{"compound": "C4H5BrN2O", "space_group": "P-1", "system": "at 3 GPa", "method": "optB88-vdW", "remark": "doubtful", "average electron effective mass [m_0]": 2.39}
{"compound": "rhombohedral COSe", "space_group": "R3m", "system": "biaxial ε∥ = +3%, (10-10) plane", "method": "DFT (LDA)", "remark": "without LO-TO splitting", "maximum zone-center phonon frequency (no LO-TO splitting) [cm⁻¹]": 1986}
{"compound": "BaNpO3", "space_group": "Pm-3m", "method": "DFT-HSE06", "volume [A^3/atom]": 17.1}
{"compound": "orthorhombic Pd2ZrPb3", "space_group": "Fmm2", "method": "DFT-r2SCAN", "Debye temperature derived from elastic moduli [K]": 163.0}
{"compound": "orthorhombic Sc2Ni2Zn", "space_group": "Immm", "method": "DFT-r2SCAN", "volume [A^3/atom]": 15.7}
{"compound": "orthorhombic TaMoIr2Co4", "space_group": "Amm2", "method": "AM05", "magnetic moment [μB/atom]": 0.10}
{"compound": "tetragonal ScTa2Ga4", "space_group": "I4/mmm", "system": "biaxial ε∥ = +0.75%, (001) plane", "method": "DFT-HSE06", "calculated energy band gap [eV]": 0.00}
{"compound": "TaTiNb5Pd", "space_group": "Immm", "method": "optB88-vdW", "calculated energy band gap [eV]": 0.00}
{"compound": "1T-vanadium disulfide", "system": "biaxial ε∥ = -1.5%, (10-10) plane", "method": "DFT (LDA)", "calculated energy band gap [eV]": 0.00}
{"compound": "orthorhombic ordered Mg0.25Zn0.75Se0.25Te0.75", "space_group": "Amm2", "method": "DFT-r2SCAN", "mh* (harmonic average over directions) [m_0]": 0.300}
{"compound": "trigonal Zn3SiS2F6", "space_group": "P-3m1", "method": "r2SCAN+D3(BJ)", "remark": "doubtful", "mh* (harmonic average over directions) [m_0]": 2.990}
{"compound": "cubic Li3N (lithium nitride)", "space_group": "Pm-3m", "observed": "Li3N (P6/mmm): volume = 11.36 Å³/atom (diffraction)", "method": "DFT-PBEsol", "volume [A^3/atom]": 14.3}
{"compound": "tetragonal V5Ru4Co", "space_group": "P4/mmm", "system": "biaxial ε∥ = -0.75%, (001) plane", "method": "DFT-r2SCAN", "remark": "doubtful: the average over energy may be far from the value at the Fermi level itself, and can even change the other way", "D(E) averaged from about 0.2 eV below to about 0.2 eV above EF [states/eV per atom]": 0.909}
{"compound": "monoclinic Cd2Ge3O8", "space_group": "C2/m", "method": "DFT-PBEsol", "static dielectric constant κ": 11.2}
{"compound": "rhombohedral In2Ga5PAs6", "space_group": "R3m", "method": "AK13", "mh* (harmonic average over directions) [m_0]": 0.251}
{"compound": "hexagonal Hf2AlO", "space_group": "P6_3/mmc", "method": "DFT-r2SCAN", "c33 [GPa]": 242.6, "c44 [GPa]": 110.0, "Poisson's ratio νH in the Hill approximation": 0.249, "longitudinal acoustic velocity (polycrystalline average) [km s⁻¹]": 5.181, "vt (polycrystal) [km s⁻¹]": 2.995, "Debye temperature derived from elastic moduli [K]": 398.2}
{"compound": "orthorhombic WAlSe4", "space_group": "Pmmm", "method": "DFT-PBEsol", "volume [A^3/atom]": 21.7}
{"compound": "tetragonal Zr4Pd5In", "space_group": "P4/mmm", "system": "+2% strain applied along the [110] axis", "method": "HISS", "volume [A^3/atom]": 18.6}
{"compound": "tetragonal EuAgTeF", "space_group": "P4/nmm", "method": "DFT-PBEsol", "Hill shear modulus [GPa]": 23.80, "VRH Young's modulus [GPa]": 62.82, "c11 [GPa]": 96.35, "c12 [GPa]": 41.32, "c13 [GPa]": 46.98, "c33 [GPa]": 66.68}
{"compound": "monoclinic CoSn", "space_group": "P2_1/c", "observed": "CoSn (P6/mmm): formation enthalpy = -7 kcal/mol (298 K)", "method": "PET-OMat-S (machine-learned potential)", "formation enthalpy [eV/atom]": 0.09}
{"compound": "orthorhombic V2WSi6", "space_group": "C222", "system": "-1% strain applied along the [001] axis", "method": "DFT-HSE06", "volume [A^3/atom]": 12.6}
{"compound": "monoclinic C5FeO5", "space_group": "C2/c", "system": "under 1 GPa", "method": "rVV10", "remark": "doubtful: two programs disagree under rVV10", "average electron effective mass [m_0]": 4.45}
{"compound": "tetragonal Pr2Hf2O5S2", "space_group": "I4/mmm", "method": "MACE-MPA-0 (machine-learned potential)", "remark": "without LO-TO splitting", "maximum zone-center phonon frequency (no LO-TO splitting) [cm⁻¹]": 822}
{"compound": "SrC2-II", "space_group": "C2/c", "observed": "volume = 19.25 Å³/atom (diffraction)", "method": "DFT-r2SCAN", "volume [A^3/atom]": 19.3}